According to r2SCAN's bands fitted to HSE06's (with spin-orbit coupling), Bi$_4$In$_2$S$_9$ (P-3c1, no. 165) has an electronic band gap used (HSE06 hybrid functional, spin-orbit effects included) of 0.85 eV.
At the r2SCAN, at 300 K with vibrations level, olivine-type LiScSiO$_4$ shows an equilibrium volume at 300 K (r2SCAN + phonons) of 10.85 Å³/atom. Experimentally, it has a volume of 10.70 Å³/atom (diffraction).
According to HSE06, AgCd3InS5 (P1) has a calculated direct band gap of 1.82 eV and a calculated energy gap including spin-orbit interaction of 1.81 eV.
At the r2SCAN level, a (100) slab of insizwaite (platinum dibismuthide) shows an E$_{surf}$ of 0.59 J/m^2.
At the HSE06 level, NiMnO$_2$(OH) (Cmc2$_1$, no. 36) shows a calculated direct band gap of 3.80 eV.
According to r2SCAN, Ca$_2$Al$_4$Si$_5$O$_{18}$ (Cccm, no. 66) has a calculated electronic band gap of 5.38 eV.
At the strained cells' stresses (r2SCAN) level, Sr3GaN3 (P63/m) (temperature: 900, bands: hse06, carriers: holes, doping: 19) shows a longitudinal (P-wave) modulus fed into AMSET of 122 GPa.
According to HSE06, Cu$_2$ZnGeTe$_2$S$_2$ (C2, no. 5) has a magnetization M of 0.00 Bohr magnetons per atom.
At the HSE06 level, Al2O3 (Pbcn) shows a calculated direct band gap of 7.56 eV. Experiment gives Al2O3 (sapphire, R-3c) a band gap of 9.0 eV (300 K).
At the r2SCAN level, MnHf$_8$Te$_6$ (Pmmn, no. 59) (remark: the magnetic order is undecided) shows a magnetization M of 0.00 Bohr magnetons per atom.
According to r2SCAN, La$_3$Zn$_4$Ga$_4$ (Immm, no. 71) has a calculated electronic band gap of 0.00 eV.
At the r2SCAN level, KCuTiSe$_3$ (Cmcm, no. 63) shows a shear modulus of 24 GPa and a Young's modulus (Y) of 59 GPa.